First-principles data

compound & space group & case & theory & remark & result & lab value \\
\hline
MoCu$_2$Br$_6$ & R-3, #148 & - & HSE06+D3(BJ) & - & largest single-site spin moment (m$_{max}$) 1.752 μB & - \\
calcium manganese chloride CaMnCl4 & P2/m, No. 10 & - & optB86b-vdW+U & - & largest single-site spin moment (m$_{max}$) 4.604 μB & - \\
Al$_4$SrO$_7$ & C2/c, #15 & zirconium replacing aluminum (ZrAl) (site 1 of 2), 1 in 8 & rMGGAC & doubtful: differences from other cells or methods may come from unequal k-meshes, smearings or other settings & largest single-site spin moment (m$_{max}$) 0.508 μB & - \\
CoGeO3 & C2/c & - & HSE06 & - & largest single-site spin moment (m$_{max}$) 2.707 μB & ordered moment 2.86 μB (single crystal, for Co, 3 K, single-crystal neutron diffraction) \\
MgCoO3 & R-3 & (0001) surface, 18.0 Å film & HSE06 & - & largest single-site spin moment (m$_{max}$) 1.752 μB & - \\
MnMgC$_2$O$_6$ & R-3, #148 & - & r2SCAN+rVV10 & - & largest single-site spin moment (m$_{max}$) 4.453 μB & - \\
AlCoMn$_2$ & F-43m, #216 & - & AM05 & doubtful: the moment doesn't fit the electron count, so bands are partly filled on this k-mesh & largest single-site spin moment (m$_{max}$) 3.185 μB & - \\
ordered YOBr$_{0.5}$I$_{0.5}$ & P4mm, #99 & selenium replacing bromine (SeBr), 1 in 4 & LDA & doubtful: differences from other cells or methods may come from unequal k-meshes, smearings or other settings & largest single-site spin moment (m$_{max}$) 0.413 μB & - \\
MnCaGe$_2$O$_7$ & C2, #5 & - & LDA & - & largest single-site spin moment (m$_{max}$) 2.628 μB & - \\
VMgO$_3$ & Cmcm, #63 & - & r²SCAN & - & largest single-site spin moment (m$_{max}$) 0.789 μB & - \\
PaCs$_2$F$_7$ & C2/c, #15 & neutral hydrogen interstitial defect (H$_{\mathrm{i}}$), 40-atom cell & GGA-PBEsol & doubtful: differences from other cells or methods may come from unequal k-meshes, smearings or other settings & largest single-site spin moment (m$_{max}$) 0.647 μB & - \\
SrCuMnSe3 & P21/m & (010) surface, 3.9 Å film & r²SCAN & - & largest single-site spin moment (m$_{max}$) 4.037 μB & - \\
Na2CrF4 & P21/c & - & PBEsol+SOC & - & largest single-site spin moment (m$_{max}$) 3.642 μB; highest atom-resolved orbital moment m$_L$ in absolute value 0.016 μB & - \\
VCrTlI$_6$ & P312, #149 & (11-20)-oriented surface, 7.1 Å film & LDA & - & largest single-site spin moment (m$_{max}$) 3.474 μB & - \\
NiMnS$_2$O$_8$ & P-3m1, #164 & - & GGA-PBEsol & - & largest single-site spin moment (m$_{max}$) 4.461 μB & - \\
RhLi$_2$K$_2$O$_4$ & C2/m, #12 & - & MS1 & - & largest single-site spin moment (m$_{max}$) 0.591 μB & - \\
Mn2CoO6 & - & neutral Co-on-Mn antisite in a sheet, 27-atom cell & r²SCAN & not the ground state & largest single-site spin moment (m$_{max}$) 2.700 μB & - \\
ScRuPb2O6 & P21/c & - & HSEsol & not the ground state & largest single-site spin moment (m$_{max}$) 1.756 μB & - \\
Fe$_2$Sr$_2$BaO$_6$ & I4/mmm, #139 & (101)-oriented surface, 3.8 Å film & HISS & not the ground state & largest single-site spin moment (m$_{max}$) 3.951 μB & - \\
CoAs$_2$O$_6$ & P-31m, #162 & (11-20)-oriented surface, 9.6 Å film & LDA & not the ground state & largest single-site spin moment (m$_{max}$) 2.575 μB & - \\
PtHfS$_2$Se$_2$ & P-3m1, #164 & bromine replacing selenium (BrSe), 1 in 8 & r2SCAN+rVV10 & - & largest single-site spin moment (m$_{max}$) 0.100 μB & - \\
MnCaF$_6$ & Fm-3m, #225 & - & r²SCAN & - & largest single-site spin moment (m$_{max}$) 2.755 μB & - \\
RbGeVCl$_6$ & P312, #149 & (11-20)-oriented surface, 6.5 Å film & HLE16 & - & largest single-site spin moment (m$_{max}$) 2.271 μB & - \\
trigonal UCu2P2(11-20) slab & P-3m1 & d_slab = 7.7 Å & HSE06 & - & largest single-site spin moment (m$_{max}$) 2.009 μB & - \\